δ′-NbN in P63/mmc / PBE / formation energy per atom: -1.11 eV per atom; vs lab value: NbN (phase not stated): formation enthalpy -59 kcal/mol (298 K)
ordered ScGa0.5Al0.5O3 in No. 146 / MACE-MPA-0 (machine-learned potential) / lowest zone-center optical phonon frequency (negative if imaginary): 166.5 1/cm
AlGaO3 in R3c, +1.2% biaxial strain in the (0001) plane / r2SCAN / volume: 9.2 Å3/atom
In2O in Pn-3m / PBEsol / electronic DOS in a window of about ±0.2 eV centered on the Fermi energy: 0.523 states/eV per atom
Pb3SnO4 in Imma / r2SCAN / theoretical band gap: 1.06 eV
MnZnTiO4 in No. 91 / PBE+U / total magnetic moment per atom: 0.00 μ_B/atom
LiInPCl in No. 10, at p = 3 GPa / PBEsol / D_calc: 4.159 g/cc / ⟨dNN⟩: 2.516 Å / mean distance between the Li site and its first-shell neighbors: 2.549 Å
trigonal BaSi2 in P-3m1, -4.5% biaxial strain in the (0001) plane / revPBE (remark: without LO-TO splitting) / maximum zone-center phonon frequency (no LO-TO splitting): 449 1/cm; vs lab value: BaSi2 (orthorhombic, Pnma): highest zone-centre phonon 486 cm⁻¹ (film, Raman microscopy)